Crystal & Symmetry & System & Functional & Remark & Result & measured \\
\hline
YScO₃ & R-3 & on the lattice of ScInO3 & SevenNet-0 (machine-learned potential) & - & VRH shear modulus G 61.55 GPa; Hill-averaged Young's modulus 166.8 GPa; stiffness matrix element C11 296.7 GPa; stiffness matrix element C12 181.2 GPa; stiffness matrix element C13 142.2 GPa; stiffness matrix element C33 231.5 GPa & - \\
NaCl-type terbium(III) nitride & - & -1.6% uniaxial strain along [111] & PET-OMat-S (machine-learned potential) & - & elastic strain energy 3.371 meV atom⁻¹; uniaxial stress (tension positive) -4.435 GPa & - \\
InYN₂ & P2₁/m & - & DFT (PBEsol) & - & E_f -0.9 eV atom⁻¹ & - \\
MgTl2C2 & P-3m1 & - & PET-OMat-S (machine-learned potential) & - & volume per atom 17 A^3/atom & - \\
SnCuIn & I4/mmm & - & PET-MAD-S 1.6 (machine-learned potential) & - & stiffness matrix element C44 14.73 GPa; polycrystalline Poisson's ratio ν (Hill average) 0.362; longitudinal acoustic velocity (polycrystalline average) 3.327 km/s; S-wave velocity of the polycrystalline material 1.548 km/s; Debye temperature derived from elastic moduli 187.9 K & - \\
rhombohedral potassium metaniobate & R3m & started as R3c & DFT (PBEsol) & - & volume per atom 13 A^3/atom & KNbO3 (P4mm): volume = 12.98 Å³/atom (diffraction) \\
cubic barium calcium tungsten oxide & - & - & DFT (PBEsol) & - & crystal density 6.693 g/cm3; average nearest-neighbor distance 2.171 Å; unit-cell parameter a 8.387 Å; mean Ba-site bond distance (CN = 12) 2.970 Å & a = 8.388 Å \\
Al₂GaScN₄ & Cm & at 10 GPa & DFT (PBE) & - & volume per atom 11 A^3/atom & - \\
AlAg₂Li & P4/mmm & - & DFT (PBE) & - & volume per atom 16 A^3/atom & AlAg2Li (Fm-3m): volume = 15.74 Å³/atom (diffraction) \\
Sn₂NiCu₃Ag₂ & Pm & -1.5% biaxial strain in the (100) plane & PET-OMat-S (machine-learned potential) & - & elastic strain energy 2.049 meV atom⁻¹; average in-plane stress (tensile positive) -1.389 GPa & - \\
TaRuPtCo & Pmmm & at 7.5 GPa & DFT (r2SCAN) & - & volume per atom 14 A^3/atom & - \\
Ti & Im-3m & - & DFT (PBE) & - & volume per atom 17 A^3/atom & volume = 17.68 Å³/atom (298 K, diffraction) \\
Sr2TiSnO6 & P4/mmm & - & hybrid DFT (HSE06) & - & calculated direct band gap 3.799 eV & - \\
InBP2 & P-4m2 & - & DFT (PBEsol) & - & crystal density 4.449 g/cm3; average nearest-neighbor distance 2.165 Å; unit-cell parameter a 3.555 Å; c 5.542 Å; mean B-site bond distance (CN = 4) 2.061 Å & - \\
GeSb₂SeTe₃ & - & nanosheet, +1% uniaxial strain along a shortest lattice vector, other dimensions held & DFT (PBEsol) & - & average nearest-neighbor distance 2.913 Å; z_max − z_min of the atomic positions 10.58 Å; distance from tellurium to the closest atom in its first coordination shell 2.781 Å; longest Te bond length in the first coordination shell 3.179 Å & - \\
HfSSe & - & nanosheet & DFT (LDA) & - & average nearest-neighbor distance 2.543 Å; z_max − z_min of the atomic positions 3.184 Å; unit-cell parameter a 3.625 Å; b 6.258 Å; mean Hf-site bond distance (CN = 6) 2.573 Å & - \\
Ni₂PtFe & Pmmm & - & SevenNet-l3i5 (machine-learned potential) & without LO-TO splitting & ω_max(Γ) 221 cm^-1 & - \\
ZrAl₂SrO₆ & P4/mmm & at 6 GPa & DFT (PBE) & - & hole conductivity effective mass (directional harmonic mean) 0.784 m0 & - \\
ZrHf₅CN₅ & Cm & -2.4% uniaxial strain along [001] & DFT (r2SCAN) & - & unit-cell parameter a 16.84 Å; b 3.237 Å; c 5.451 Å; crystal density 12.62 g/cm3; average nearest-neighbor distance 2.237 Å; distance from hafnium to the closest atom in its first coordination shell 2.213 Å & - \\
MgCd2S3 & P63mc & at 1.5 GPa & DFT (r2SCAN) & - & volume per atom 24 A^3/atom & - \\
KLaTe2 & R-3m & +3% uniaxial strain along [1-100], other dimensions held & HSE06@PBE & - & calculated direct band gap 2.922 eV & - \\
NbTaN & Cm & - & DFT (PBEsol) & - & E_f -1.1 eV atom⁻¹ & - \\
NbRuN & P3m1 & - & MACE-MPA-0 (machine-learned potential) & doubtful: it relaxed to a cell whose proportions differ from the given one's by over 8% & lowest optical phonon frequency at Γ (imaginary shown as negative) 58.77 cm^-1 & - \\
LaRu2BiO6 & R32 & - & DFT (PBEsol) & - & crystal density 8.935 g/cm3; average nearest-neighbor distance 2.092 Å; unit-cell parameter a 5.737 Å; c 12.64 Å; mean Ru-site bond distance (CN = 6) 2.033 Å & - \\
Nb₂S₂TeSe & R3m & +0.75% biaxial strain in the (0001) plane & DFT (LDA) & - & DOS within ~0.4 eV of EF 0.743 states/eV per atom & - \\
Mn₂SbPSe₆ & R3 & - & optB88-vdW & - & DOS within ~0.2 eV of EF 0.346 states/eV per atom; spin polarisation in the vicinity of the Fermi level 99.48 %; highest spin moment of any atom 3.938 Bohr magnetons & - \\
NbScSe₄ & P-6m2 & -2.4% biaxial strain in the (0001) plane & PBE+D3(BJ) & doubtful & elastic strain energy 11.13 meV atom⁻¹ & - \\
In₂Sc₃YN₆ & Cm & -0.75% uniaxial strain along [100] & WC & - & hole conductivity effective mass (directional harmonic mean) 0.493 m0 & - \\
Sc₃AlO₆ & R3 & +3% uniaxial strain along [0001] & DFT (PBE) & - & average Poisson strain -0.648 % & - \\
Pb2SnTiO6 & R3m & +2% biaxial strain in the (0001) plane, other dimensions held & hybrid DFT (HSE06) & - & calculated VBM–CBM gap 3.8 eV & - \\
PbSnSe₂ & R-3m & -3.6% biaxial strain in the (10-10) plane, other dimensions held & DFT (PBEsol) & - & elastic strain energy 31.74 meV atom⁻¹; average in-plane stress (tensile positive) -5.577 GPa & - \\
TiSnBa₂O₆ & Fm-3m & -2% uniaxial strain along [110] & DFT (PBEsol) & - & volume per atom 13 A^3/atom & - \\